First-principles data

Task: estimate the DFT (PBEsol) result for tetragonal FeNi2Al4 (I4/mmm).
Answer: magnetic moment 0.08 μ_B/atom

Task: estimate the r2SCAN meta-GGA result for Y2SnC (P63/mmc) (-3.6% uniaxial strain along [11-20]).
Answer: a-axis length 3.630 Å, c 15.81 Å, ρ_calc 5.814 g/cm^3, mean NN distance 2.671 Å, smallest first-neighbour distance of tin 3.327 Å and maximum first-shell Sn–neighbour separation r_max 3.630 Å

Q: What does r2SCAN+D3(BJ) give for Sb6SeS5 (P1) (at 0.5 GPa)?
A: The atomic volume is 26.7 Å³ per atom.

Q: What does r2SCAN meta-GGA give for YAg2Ga2 (I4/mmm)?
A: The formation energy is -0.28 eV per atom.

Task: estimate the MS-PBEl result for Pr2Zr2O5S2 (I4/mmm) (+3% biaxial strain in the (001) plane).
Answer: atomic volume 18.3 Å³ per atom

Task: estimate the r2SCAN meta-GGA result for tetragonal Zr2Ti2BiSb (I4mm) (remark: without LO-TO splitting).
Answer: highest phonon wavenumber at q = 0 (without LO–TO splitting) 289 1/cm

Q: What does DFT (PBEsol) give for tetragonal V3WFe2 (P4/mmm) (using the Ta3WFe2 cell parameters) (remark: doubtful)?
A: The calculated bandgap energy is 0.00 eV.

Task: estimate the SevenNet-0 (machine-learned potential) result for monoclinic Ba2Zn2Sn (C2/c).
Answer: formation energy -0.45 eV per atom

Q: What does DFT-LDA give for Ti2CrRh (P4/mmm)?
A: The mean density of states in a window of roughly ±0.2 eV centred on E_F is 0.781 states/eV per atom and the mean Fermi velocity ⟨v_F⟩ is 3.130 10⁵ m/s.

Task: estimate the HSE06 hybrid DFT result for tetragonal ordered Sn0.5Ge0.25Si0.25 (I-42d).
Answer: calculated lowest direct bandgap 0.608 eV

Q: What does HSE06+D3 give for triclinic AlIn2Se3 (P1) (uniaxially strained by +2.4% along [010])?
A: The a-axis length is 6.806 Å, the cell length b is 6.957 Å, the c is 8.781 Å, the ρ_calc is 4.752 g/cm^3, the mean NN distance is 2.497 Å and the smallest first-neighbour distance of aluminum is 2.414 Å.

Q: What does r2SCAN+D3(BJ) give for HfTiVTe6 (P3m1) (+1.6% biaxial strain in the (0001) plane)?
A: The a-axis length is 3.888 Å, the c is 19.33 Å, the ρ_calc is 6.844 g/cm^3, the mean NN distance is 2.795 Å, the smallest first-neighbour distance of tellurium is 2.738 Å and the maximum first-shell Te–neighbour separation r_max is 2.862 Å.

Measurements on unstrained C4H5IN2O (P-1) find a volume of 12.42 Å³/atom (296 K, diffraction).
Q: What does rVV10 give for triclinic C4H5IN2O (P-1) ((010)-plane biaxial strain: -3%)?
A: The atomic volume is 11.3 Å³ per atom.

Experimentally, unstrained KCoF3 (P4/mmm) has an ordered moment of 3.33 μB (powder, for Co, neutron diffraction).
Task: estimate the DFT-LDA result for tetragonal KCoF3 (P4/mmm) (uniaxially strained by +0.75% along [001]).
Answer: mean density of states in a window of roughly ±0.4 eV centred on E_F 0.712 states/eV per atom and maximum local spin moment 2.572 μ_B

Task: estimate the HSE06 hybrid DFT result for cubic ZrRuCoIn (F-43m).
Answer: formation energy -0.38 eV per atom

Q: What does r2SCAN meta-GGA give for triclinic Ag2CuPO4 (P1) (uniaxially strained by -0.8% along [001])?
A: The atomic volume is 12.7 Å³ per atom.

Task: estimate the HSE06 hybrid DFT result for trigonal Zr2MoSiC4 (P3m1).
Answer: mean density of states in a window of roughly ±0.2 eV centred on E_F 0.254 states/eV per atom

Task: estimate the DFT (PBEsol) result for CaZnBiSb (I4/mmm) (on the lattice of SrZnBiSb).
Answer: elastic stiffness c44 11.99 GPa, ν_H 0.282, polycrystalline longitudinal elastic wave velocity v_l 2.774 km/s, shear sound speed (polycrystalline) 1.529 km/s and θ_D^el 167.8 K

Q: What does r2SCAN meta-GGA give for C6H11I3N2O (P21/c) (at 2 GPa) (remark: without LO-TO splitting)?
A: The highest phonon wavenumber at q = 0 (without LO–TO splitting) is 3640 1/cm.

Task: estimate the HSE06 hybrid DFT result for tetragonal Y2Mn3NiSi4 (P-4m2).
Answer: magnetic moment 1.18 μ_B/atom

Q: What does PBEsol+U+D3(BJ) give for elpasolite Cs2NaScCl6 (using the Cs2NaTbCl6 cell parameters)?
A: The calculated bandgap energy is 3.96 eV.

Task: estimate the optB88-vdW result for Y2Nb2CSi2 (C2/m).
Answer: mean density of states in a window of roughly ±0.2 eV centred on E_F 0.676 states/eV per atom

Q: What does DFT (PBEsol) give for monoclinic PtMoO4 (P2/c)?
A: The mean density of states in a window of roughly ±0.4 eV centred on E_F is 0.385 states/eV per atom.

Task: estimate the r2SCAN meta-GGA result for tetragonal Na2HCl (P4/mmm).
Answer: median photon energy of the optical transitions 8.275 eV

Task: estimate the PET-OMat-S (machine-learned potential) result for orthorhombic Ta2NbIr3Ga3 (Amm2) (Amm2 chemical order, 67% hetero-pairs).
Answer: formation energy -0.52 eV per atom

Task: estimate the MACE-MPA-0 (machine-learned potential) result for sulvanite-type Cu3NbTe4 (P-43m).
Answer: formation energy -0.12 eV per atom

Q: What does SOGGA11-X give for trigonal InPbGaF6 (P312) (using the InCdGaF6 cell parameters)?
A: The calculated bandgap energy is 5.31 eV.

Task: estimate the HISS result for triclinic C12H16NiO2Se8 (P-1).
Answer: calculated bandgap energy 0.73 eV

Q: What does HSE06 hybrid DFT give for rhombohedral W2MoCo (R-3m)?
A: The calculated bandgap energy is 0.00 eV.

Task: estimate the MACE-MPA-0 (machine-learned potential) result for orthorhombic ordered Ta0.5Nb0.5Co3 (Pmm2).
Answer: lowest zone-center optical phonon frequency (negative if imaginary) 87.47 1/cm

Task: estimate the vdW-DF-cx result for tetragonal Ni3Cu5 (P4mm) (uniaxially strained by -1% along [110]).
Answer: mean density of states in a window of roughly ±0.2 eV centred on E_F 0.910 states/eV per atom

As measured, In0.5Ga0.5Sb (alloy, F-43m) has a band gap of 0.34 eV.
Q: What does vdW-DF2 give for trigonal ordered In0.5Ga0.5Sb (P3m1)?
A: The calculated bandgap energy is 0.00 eV.